Computed values

Crystal & Space group & Case & Method & Remark & Average volume per atom [Å^3/atom] & lab value \\
\hline
ilmenite-type LiNbO3 & R-3 & - & DFT (PBE) & - & 11 & volume 11.26 Å³/atom (diffraction) \\
In2AlP3 & P3m1 & - & DFT (PBE) & - & 25 & - \\
CuO & P4$_{2}$/mmc & biaxially strained by +1.5% in the (001) plane & PET-OMAD-S (machine-learned potential) & - & 11 & unstrained CuO (C2/c): volume 10.13 Å³/atom (diffraction) \\
AlBNAs & P3m1 & - & DFT-LDA & - & 13 & - \\
TiZrPb$_{2}$O$_{6}$ & P4/mmm & - & PBE+U & - & 14 & - \\
AlB7P8 & Pmm2 & - & r²SCAN+D3(BJ) & - & 17 & - \\
Ga3AlO6 & Cm & +2.4% uniaxial strain along [100] & DFT (PBEsol) & - & 10 & - \\
SnMnNP & P3m1 & uniaxial strain ∥ [1-100]: -1% & MACE-MPA-0 (machine-learned potential) & - & 17 & - \\
RhMn$_{3}$N & Pm-3m & - & DFT-LDA & doubtful: a missing or small moment may come from starting with too little spin, or none & 10 & - \\
chalcopyrite SnCdP$_{2}$ & I-42d & - & DFT-LDA & - & 24 & - \\
Sn$_{3}$SiGe$_{4}$ & Amm2 & uniaxial strain ∥ [001]: +1.6% & DFT (PBE) & - & 28 & - \\
Ni$_{3}$Co$_{3}$MoTa & Pm & biaxially strained by -2.25% in the (001) plane & DFT (PBEsol) & - & 11 & - \\
WMoS2Se2 & P-6m2 & -0.75% uniaxial strain along [1-100] & PET-MAD-S 1.6+D3(BJ) (machine-learned potential) & - & 19 & - \\
NbGaK$_{8}$O$_{8}$ & C2/m & - & DFT-LDA & doubtful: it relaxed to a cell whose proportions differ from the given one's by over 8% & 18 & - \\
FeCo3PtNi3 & P4mm & +2% uniaxial strain along [001] & PET-OMat-S (machine-learned potential) & - & 12 & - \\
Ni$_{3}$Co & R-3m & uniaxial strain ∥ [0001]: -0.5% & MEAM (force field) & - & 11 & - \\